DFT results

SrIn2CdCl6 (R3), on the lattice of CaIn2CdCl6
functional: LDA
calculated energy gap: 2.98 eV

WMg6 (Fm-3m)
functional: optB88-vdW
K0: 56 GPa

Rh3Co5 (No. 119)
functional: PET-OMat-S (machine-learned potential)
elastic stiffness c44: 133.0 GPa
Poisson's ratio (Hill): 0.112
longitudinal acoustic velocity (polycrystalline average): 4.510 km/s
vt (polycrystal): 2.982 km/s
Debye temperature derived from elastic moduli: 421.9 K

Pb2Cd2S3Se (Pmm2)
functional: SCAN
strong-absorption onset (α = 10 μm⁻¹): 2.331 eV
reflectance R at λ = 589 nm: 27.67 %
optical constant n at 589 nm: 3.198
extinction coefficient κ (λ = 589 nm): 0.247
optical constant n at 193 nm: 1.441
extinction coefficient κ (λ = 193 nm): 1.814

C14 TiCr2 (P63/mmc), -1.5% biaxial strain in the (10-10) plane
functional: CHGNet 0.3.0 (machine-learned potential)
volume per atom: 13.4 Å³ per atom
experimental value: unstrained TiCr2 (P63/mmc): volume = 14.05 Å³/atom (diffraction)

CdHg3Zn3Te7 (No. 160)
functional: Stillinger-Weber (force field)
volume per atom: 31.3 Å³ per atom

KAg3ZrSe2S2 (No. 35), +2% biaxial strain in the (001) plane
functional: HSE06
calculated energy gap: 2.15 eV

Rh4Ir2In2BC (No. 139)
functional: PET-OMat-S (machine-learned potential)
K0: 211 GPa

Cd3LaZr2 (P4/mmm), on the lattice of Mg3LaZr2
functional: BEEF-vdW
near-Fermi-level density of states (DOS, window half-width ≈ 0.2 eV): 1.110 states/eV per atom

La2Pt2Ag (Cmmm)
functional: r2SCAN-L
near-Fermi-level density of states (DOS, window half-width ≈ 0.2 eV): 0.669 states/eV per atom

Nb6GaBi (No. 200)
functional: PET-MAD-S 1.6 (machine-learned potential)
remark: doubtful: the cell is unstable against strain in DFT
Voigt–Reuss–Hill shear modulus: 72.13 GPa
E_VRH: 185.6 GPa
elastic stiffness c11: 245.9 GPa
elastic stiffness c12: 94.37 GPa
elastic stiffness c44: 69.79 GPa
Poisson's ratio (Hill): 0.286

Cu2Sb-type MnAlGe (P4/nmm), -0.5% uniaxial strain along [100]
functional: rev-vdW-DF2+SOC
near-Fermi-level density of states (DOS, window half-width ≈ 0.2 eV): 0.561 states/eV per atom
largest atomic spin magnetic moment: 1.749 μB
maximum on-site orbital magnetic moment (absolute value): 0.021 μB
experimental value: unstrained MnAlGe (P4/nmm): ordered moment = 1.4 μB (powder, for Mn, neutron diffraction)

FeSi5 (No. 140), -2% biaxial strain in the (001) plane
functional: HSE06
volume per atom: 12.4 Å³ per atom

Cs2CdPbO4 (No. 2)
functional: r2SCAN
formation enthalpy: -1.27 eV/atom

LaMgAl4 (No. 216)
functional: MACE-MPA-0 (machine-learned potential)
formation enthalpy: -0.21 eV/atom

Cu3AsS3Se (Amm2)
functional: PBEsol
near-Fermi-level density of states (DOS, window half-width ≈ 0.4 eV): 0.333 states/eV per atom
configurational energy (Cm ordering taken as zero): 0.969 meV atom⁻¹